L10 NiFe (space group P4/mmm) by r2SCAN -> transverse speed of sound in a polycrystal 3.067 km/s, elastic Debye temperature 457.4 K [expt.: NiFe (alloy, Fm-3m): Debye temperature 419 K (from elastic constants, from low-temperature single-crystal elastic constants)]
Mo6MgCd (space group Pm-3), 1 + 1 superlattice by PBEsol -> shear modulus (Hill average) 85.06 GPa, Young's modulus (Hill average) 225.3 GPa, highest zone-centre vibration of the computed cell 359.7 cm⁻¹, Poisson's ratio (Hill average) 0.325, longitudinal speed of sound in a polycrystal 5.904 km/s, transverse speed of sound in a polycrystal 3.009 km/s
monoclinic Hf1 N1 Ti1 Zn1 (space group P2/m), 1 + 1 superlattice by r2SCAN -> density 8.905 g/cm³, mean distance to the nearest neighbour 2.311 Å, lattice constant a 5.374 Å, lattice constant b 3.121 Å, lattice constant c 7.039 Å, β of the conventional cell 105.0 °
cubic In2 Rh1 (space group Fm$\bar{3}$m) by MACE-MPA-0 (machine-learned potential) -> formation energy -0.30 eV/atom
Ba2AgAuIn (space group Pmmn), 2 + 2 superlattice by r2SCAN -> density of states within about 0.4 eV of the Fermi level 0.581 states/eV per atom
AlB2-type calcium disilicide by r2SCAN -> volume 20.3 Å³/atom [expt.: CaSi2 (P-3m1): volume 22.25 Å³/atom (diffraction)]
InAl2GaAsPSb2 (space group P1), 1 + 1 superlattice by PBEsol -> hole mass (harmonic mean over directions) 0.143 m_e
tetragonal Al1 Ga1 La2 Mg2 Y2 (space group P4mm), 1 + 1 superlattice by PET-OMat-S (machine-learned potential) -> volume 27.2 Å³/atom